DFT results

ZrTi2O6 (space group P1) by r2SCAN+U → B<sub>0</sub> 180 GPa
spinel MnCr<sub>2</sub>S<sub>4</sub> by r2SCAN → largest atomic magnetic moment 4.14 Bohr magnetons, μ<sub>0M</sub> 0.54 T, lowest energy among non-FM spin configurations, referenced to FM -5 meV per magnetic atom; vs lab value: ordered moment = 4.7 μB (for Mn, at 4.2 K, by neutron diffraction), saturation moment per atom = 0.1857 μB (powder, 4.2 K, magnetisation)